DFT (PBEsol) run on NbVN₂ in P4/mmm, #123 finished: average volume per atom = 9.6 Å^3/atom
CHGNet 0.3.0 (machine-learned potential) run on Nb₇Ni₆ mu phase, (0001) plane strained biaxially by +1% finished: average volume per atom = 14.8 Å^3/atom
DFT (r2SCAN) run on CrP2O7 in P21 finished: magnetization M = 0.20 μ_B/atom
MACE-MPA-0 (machine-learned potential) run on CoNi₂Ru in P3m1, #156 (remark: without LO-TO splitting) finished: highest phonon wavenumber at q = 0 (without LO–TO splitting) = 253 1/cm
DFT (PBE) run on GdSeS in P4/nmm, #129, shear strain of +1.12% between the [100] and [001] directions finished: largest local spin magnetic moment μ_spin = 6.729 μB, energy difference ΔE with respect to the unstrained lattice = 0.308 meV/atom, shear stress τ = 0.404 GPa
DFT (PBE) run on CuCl₂, 2D form, under an in-plane biaxial strain of +2% finished: IP = 6.69 eV
MACE-MPA-0 (machine-learned potential) run on Sn₂Si₃ in Imm2, #44, (100) plane strained biaxially by +1% finished: energy difference ΔE with respect to the unstrained lattice = 1.741 meV/atom, average in-plane stress (tensile positive) = 1.073 GPa
PBE+D3(BJ) run on WMoSe₄ in P-6m2, #187, under biaxial strain of +4.5% in the (0001) plane, other dimensions fixed finished: calculated bandgap = 0.44 eV [expt.: Mo0.5W0.5Se2 (monolayer, P63/mmc): optical gap 1.65 eV (monolayer, 12 K, photoluminescence)]